Calculated properties

B1 gallium nitride
functional: MS2
average volume per atom: 9.5 Å^3/atom
experimental value: GaN (P63mc): volume 11.52 Å³/atom (diffraction)

YGa3 in Pm-3m
functional: MACE-MPA-0 (machine-learned potential)
average volume per atom: 19.6 Å^3/atom

rhombohedral As2 Mo2 O1 in R-3m, +1.5% [0001] uniaxial strain
functional: DFT (PBEsol)
average volume per atom: 19.8 Å^3/atom

tetragonal As2 In4 P1 Sb1 in P-42m
functional: DFT (PBEsol)
average volume per atom: 29.0 Å^3/atom

monoclinic Al3 As2 Ga3 Sb4 in Cm
functional: PET-OMat-S (machine-learned potential)
average volume per atom: 27.8 Å^3/atom

orthorhombic Ge1 Mo2 Si3 in Amm2, -0.8% [100] uniaxial strain
functional: SevenNet-0 (machine-learned potential)
average volume per atom: 14.1 Å^3/atom

trigonal C2 Ge1 Si2 Sn1 in P3m1, +1.6% [11-20] uniaxial strain
functional: DFT (PBEsol)
average volume per atom: 15.5 Å^3/atom

orthorhombic Ir-Ni-Cu-Al compound IrNiCuAl3 in Cmcm
functional: DFT (r2SCAN)
average volume per atom: 13.1 Å^3/atom

rhombohedral Pt-Ni-Ga compound PtNi3Ga4 in R3
functional: DFT (PBE)
average volume per atom: 13.5 Å^3/atom

C49 titanium disilicide, +0.75% [010] uniaxial strain
functional: DFT (PBEsol)
average volume per atom: 14.0 Å^3/atom
experimental value: unstrained TiSi2 (Fddd): volume 14.14 Å³/atom (diffraction)

cubic perovskite potassium calcium fluoride
functional: DFT (LDA)
average volume per atom: 16.2 Å^3/atom

monoclinic zirconium titanium silicide (ZrTi3Si4) in Pm
functional: PET-MAD-S 1.6 (machine-learned potential)
average volume per atom: 15.6 Å^3/atom

Cd3ZnSe2Te2 in Cm, -3% uniaxial strain along [001]
functional: DFT (PBE)
average volume per atom: 30.8 Å^3/atom

orthorhombic Cd5 S3 Se1 Te1 in Imm2, under 2 GPa pressure
functional: DFT (PBE)
average volume per atom: 27.6 Å^3/atom

trigonal Ge1 Pt1 S2 Se2 in P3m1, (0001)-plane biaxial strain: -1.5%
functional: PBE+D3(BJ)
average volume per atom: 19.9 Å^3/atom

tetragonal Cu1 F1 O1 Pb1 in P4/nmm
functional: SevenNet-l3i5 (machine-learned potential)
remark: doubtful: it relaxed to a cell whose proportions differ from the given one's by over 8%
average volume per atom: 14.4 Å^3/atom

trigonal Se in P3221, at 2 GPa
functional: DFT (LDA)
remark: doubtful: it relaxed to a cell whose proportions differ from the given one's by over 8%
average volume per atom: 22.0 Å^3/atom
experimental value: Se (P3221) at ambient pressure: volume 27.10 Å³/atom (diffraction)

rock salt cadmium selenide
functional: RPBE
average volume per atom: 24.5 Å^3/atom
experimental value: CdSe (P63mc): volume 28.05 Å³/atom (diffraction)

trigonal gallium aluminum antimonide (Ga5AlSb6) in P3m1, under 3 GPa pressure
functional: DFT (PBE)
average volume per atom: 28.3 Å^3/atom

monoclinic C2 Mo1 O2 W1 in Cm
functional: PBE+D3(BJ)
average volume per atom: 10.9 Å^3/atom

iridium
functional: DFT (PBEsol)
average volume per atom: 14.1 Å^3/atom
experimental value: volume 14.15 Å³/atom (diffraction)

tetragonal zirconium titanium nitride (ZrTi2N3) in I4/mmm
functional: DFT (PBE)
average volume per atom: 10.6 Å^3/atom

CoNiGe4 in R-3m
functional: DFT (r2SCAN)
average volume per atom: 14.8 Å^3/atom

GeSiO4 in Cmmm, +1.6% biaxial strain in the (001) plane
functional: vdW-DF2
average volume per atom: 9.7 Å^3/atom